Simulation summary

Crystal; Space group; Case; Theory; Remark; top zone-centre optical mode [cm-1]; measured
HLi; Fm-3m; -; LDA; without LO-TO splitting; 666; highest zone-centre phonon = 592.4 cm⁻¹
AsClTi; P3m1; (0001) plane strained biaxially by +3%; optB88-vdW; without LO-TO splitting; 302; -
alpha-Ga2O3; -; (0001) plane strained biaxially by -1%; PET-OMat-S (machine-learned potential); without LO-TO splitting; 656; Ga2O3 (corundum, R-3c): highest zone-centre phonon = 686.7 cm⁻¹ (film, Raman scattering)
AgCoO2; R-3m; +1.5% strain applied along the [0001] axis; PBE; without LO-TO splitting; 598; -
H2KNaO2; Pm; -; MACE-MPA-0 (machine-learned potential); without LO-TO splitting; 3718; -
nisbite (NiSb2); -; (010) plane strained biaxially by -1.6%; r²SCAN; without LO-TO splitting; 246; -
AlSb; F-43m; +3% biaxial strain in the (001) plane; SCAN; without LO-TO splitting; 309; unstrained AlSb (F-43m): highest zone-centre phonon = 319 cm⁻¹ (infrared reststrahlen reflectivity)
Ca2MnO8Ti2; C2/m; (001) biaxial strain, ε∥ = +2%, ε⊥ = 0; PBEsol; without LO-TO splitting; 653; -
AlCu2GaO4; P-3m1; (0001) plane strained biaxially by +3%; r²SCAN; without LO-TO splitting; 776; -
Ge2PbSn; P-4m2; -; PBE; without LO-TO splitting; 199; -
HfO6Sr2Ti; Amm2; -; MACE-MPA-0 (machine-learned potential); without LO-TO splitting; 778; -
HfHg2Si2Zr; P-3m1; -; SevenNet-l3i5 (machine-learned potential); "doubtful: it relaxed to a cell whose proportions differ from the given one's by over 8%; without LO-TO splitting"; 241; -
CO2; P6222; -; PET-OMat-S (machine-learned potential); without LO-TO splitting; 1209; CO2 (alpha-CO2 (cubic), Pa-3): highest zone-centre phonon = 2344 cm⁻¹ (film, 65 K, infrared transmission spectroscopy)
O2Ti; P3121; -; PBEsol; without LO-TO splitting; 975; O2Ti (rutile, P42/mnm): highest zone-centre phonon = 826 cm⁻¹ (B2g, highest Raman-active mode)
cubic Laves phase Al2La; -; at 1.5 GPa; PBEsol; without LO-TO splitting; 339; -
Pb2SSe; R-3m; -1% uniaxial strain along [1-100]; PBE; without LO-TO splitting; 183; -
2H-CSi; P63mc; (0001) plane strained biaxially by +0.75%; PBEsol; without LO-TO splitting; 822; unstrained CSi (3-layer polytype, F-43m): highest zone-centre phonon = 795 cm⁻¹ (Raman)
N2SiZn; P21/c; -; PET-MAD-S 1.6 (machine-learned potential); without LO-TO splitting; 915; -
ordered Hf0.75Ti0.25O2; P-43m; -; r²SCAN; without LO-TO splitting; 749; -
AsCs2HfP; Immm; -; SevenNet-l3i5 (machine-learned potential); "doubtful: it relaxed to a cell whose proportions differ from the given one's by over 8%; without LO-TO splitting"; 326; -
Al3As2Sb; P3m1; (0001) plane strained biaxially by -3%; MACE-MPA-0 (machine-learned potential); without LO-TO splitting; 365; -
As2In3P; I-4m2; (001) plane strained biaxially by +3%; GFN1-xTB (tight binding); without LO-TO splitting; 318; -
C4ThZn4; I4/m; -; PBEsol; without LO-TO splitting; 558; -
SnC7; P-43m; -; r²SCAN; without LO-TO splitting; 1197; -
B2 RuSi; -; -; PW91; without LO-TO splitting; 210; -
ordered W0.25Mo0.75O3; Pm; (001) plane strained biaxially by -1.2%; r²SCAN+rVV10; without LO-TO splitting; 1066; -
CsH3Mo; Pm-3m; -; PBEsol; without LO-TO splitting; 757; -
Al2LuO6Y; P-3m1; -; PBEsol; without LO-TO splitting; 842; -
Br3OPa; C2/m; [100]–[010] shear strain: +1.2%; r²SCAN+D3(BJ); without LO-TO splitting; 579; -
ordered AlAs0.5Sb0.5; R3m; (0001) biaxial strain, ε∥ = +1.6%, ε⊥ = 0; PBE; without LO-TO splitting; 336; -
NbP; I41md; -; MACE-MPA-0 (machine-learned potential); without LO-TO splitting; 280; highest zone-centre phonon = 391 cm⁻¹ (single crystal, Raman at room temperature)
tetragonal BaO3Ti; -; -; PBE; without LO-TO splitting; 573; highest zone-centre phonon = 519 cm⁻¹ (polycrystal, Raman)